DFT results

- C6H10Cl4N4Pt [P-1, No. 2]: r2SCAN+D3(BJ) V/N 12.3 Å³/atom [experimental value: volume = 12.15 Å³/atom (293 K, diffraction)]
- Al4 Co2 Pt1 [R-3m, No. 166]: EAM (force field) lowest q = 0 optical phonon frequency ν_opt (minus sign if imaginary) 79.22 1/cm